DFT results

When CuI (F-43m) is measured, the volume is 29.08 Å³/atom (diffraction). At the PBEsol level, γ-CuI [F$\bar{4}$3m] shows an atomic volume of 26.2 Å³ per atom.